First-principles data

Ba2RuInO6 in Fm-3m, under biaxial strain of +1.5% in the (111) plane, other dimensions fixed
functional: B1WC
remark: not the ground state
calculated band-gap energy: 2.09 eV

beta-BaZn2As2 in I4/mmm
functional: HISS
calculated band-gap energy: 0.51 eV
experiment: band gap 0.23 eV (tetragonal ThCr2Si2-type (beta), ceramic, four-probe dc conductivity)

VAu5 in P2/m, -0.75% biaxial strain in the (001) plane
functional: optB88-vdW
calculated band-gap energy: 0.00 eV

Rb2Zn2OSe2 in C2/m, +2% uniaxial strain along [100]
functional: HSE06
calculated band-gap energy: 2.93 eV

Sr2Ir3Cu in R-3m
functional: vdW-DF-cx
calculated band-gap energy: 0.00 eV

Cu2ZnSiS4 in Pmn2_1, +1.5% [001] uniaxial strain
functional: PBEsol+D3(BJ)
calculated band-gap energy: 1.30 eV
experiment: unstrained Cu2ZnSiS4 (wurtz-stannite, Pmn21): band gap 2.97 eV (300 K, indirect)

PbAs2S4 in R-3m
functional: HLE17
calculated band-gap energy: 1.28 eV

BeHg3S2Se2 in Fmm2
functional: B3PW91
calculated band-gap energy: 1.31 eV

zinc-blende MgSe
functional: HSE06
calculated band-gap energy: 3.65 eV
experiment: band gap 4.05 eV (zinc blende, 300 K)

YAsS2 in Cm
functional: HISS
calculated band-gap energy: 2.01 eV

LaSeF in P6_3mc
functional: HSE06
calculated band-gap energy: 3.57 eV
experiment: LaSeF (P4/nmm): band gap 2.3 eV (powder, diffuse reflectance)

MgCa2F6 in P-31m, -1.5% [0001] uniaxial strain
functional: LDA
calculated band-gap energy: 6.77 eV

CdHg3S4 in R3m, at 0.5 GPa
functional: optB86b-vdW
calculated band-gap energy: 0.00 eV

PtZnGe4N4 in P4_2/mcm
functional: HISS
calculated band-gap energy: 2.95 eV

In2GaAlP3Sb in Cm
functional: PBEsol
calculated band-gap energy: 0.24 eV

Ta2MoAu in Fm-3m
functional: PBEsol
calculated band-gap energy: 0.00 eV